Simulation summary

MACE-MPA-0 (machine-learned potential) gives rhombohedral Ge3Si3C8 (R3m, #160) a volume of 11 Å³ per atom.
DFT-PBEsol gives tetragonal K2CdSiTe4 (I-42m, #121) (I-42m order with 33% unlike pairs) a volume of 31 Å³ per atom.
DFT-PBEsol gives tetragonal ScMn2Al5 (I4/mmm, #139) a volume of 15 Å³ per atom.
DFT-PBEsol gives monoclinic In6S7 (P21/m, #11) (+0.8% uniaxial strain along [010]) a volume of 23 Å³ per atom. Experiment gives unstrained In6S7 (P21/m) a volume of 22.86 Å³/atom (diffraction).
optB88-vdW gives tetragonal SrZn4Ge3 (P4/mmm, #123) a volume of 20 Å³ per atom.
DFT-r2SCAN predicts that hexagonal YPd2Al3 (P6/mmm, #191) has a volume of 17 Å³ per atom.
DFT-r2SCAN predicts that rhombohedral HgZn4S2Te3 (R3m, #160) (-1% biaxial strain in the (0001) plane) has a volume of 26 Å³ per atom.
SevenNet-0 (machine-learned potential) predicts that B2 RhIn (+0.5% biaxial strain in the (110) plane) has a volume of 17 Å³ per atom. Experimentally, unstrained RhIn (Pm-3m) has a volume of 16.32 Å³/atom (diffraction).
HSE06+D3 gives triclinic C6H8B2Te4 (P-1, #2) a volume of 18 Å³ per atom.
MACE-MPA-0 (machine-learned potential) gives orthorhombic LaAuTe2 (Pnnm, #58) (remark: doubtful: it relaxed to a cell whose proportions differ from the given one's by over 8%) a volume of 35 Å³ per atom.
MS-B86bl gives tetragonal ZrSnSi2O8 (I-4, #82) (+3% biaxial strain in the (001) plane) a volume of 10 Å³ per atom.
DFT-PBEsol gives antifluorite Be2C a volume of 7 Å³ per atom. As measured, Be2C (Fm-3m) has a volume of 6.77 Å³/atom (diffraction).
DFT-r2SCAN predicts that monoclinic NiIr2Se4 (C2/m, #12) (-2.4% uniaxial strain along [001]) has a volume of 18 Å³ per atom.
rVV10 gives tetragonal CS2 (P42/mnm, #136) (at 2 GPa) a volume of 22 Å³ per atom.
DFT-HSE06 gives cubic FeIn4 (Im-3m, #229) a volume of 23 Å³ per atom.
DFT (LDA) predicts that rhombohedral GaAl4PAs4 (R3m, #160) has a volume of 22 Å³ per atom.